At the GGA-PBE level, CHf$_4$N$_4$Ti (No. 160) (uniaxial strain ε = -0.75% along [11$\bar{2}$0]) shows a lattice parameter a of 3.190 Å, a unit-cell parameter c of 39.01 Å, a density of 12.09 g/cm³, an average nearest-neighbor distance of 2.231 Å, a minimum first-shell coordination distance d$_{min}$ of C of 2.181 Å and a distance from carbon to the furthest atom in its first coordination sphere of 2.251 Å.
According to GGA-PBEsol, Fe6GaSi (P4/mmm) (at 10 GPa) has a net magnetization of 1.61 μ_B/atom.
According to GGA-PBEsol, zinc-blende CTa (+2.25% shear deformation between [001] and [110]) has a calculated energy band gap of 0.00 eV.
According to PET-OMat-S (machine-learned potential), Hf2ZrNbO8 (P-4m2) (+2.4% biaxial strain in the (001) plane) has an energy difference ΔE with respect to the unstrained lattice of 20.94 meV atom⁻¹ and a mean in-plane normal stress in the tension-positive convention of 12.03 GPa.
At the rSCAN level, titanium niobium oxide (TiNbO$_4$) (No. 119) (ε$_{biax}$ = +1.2% in the (001) plane) shows a DOS within ~0.2 eV of E$_F$ of 0.456 states/eV per atom, a spin polarization ratio near the Fermi energy of 68.79 % and a maximum spin magnetic moment on a single atom of 0.440 μB.
According to PET-MAD-S 1.6 (machine-learned potential), the Cu-Sn compound CuSn (No. 123) has a V/N of 18.4 A^3/atom. In experiments on CuSn (P63/mmc), the volume is 19.33 Å³/atom (diffraction).
At the GGA-PBEsol level, O$_3$P$_2$ (No. 56) (remark: doubtful) shows a V/N of 15.0 A^3/atom. In the lab, O3P2 (P21/m) shows a volume of 16.60 Å³/atom (diffraction).
According to GGA-PBE, potassium yttrium sulfide (KYS$_2$) (No. 166) (external pressure of 2 GPa) has a wavenumber of the lowest-lying optical phonon at the Brillouin zone centre (negative if imaginary) of 111.8 1/cm.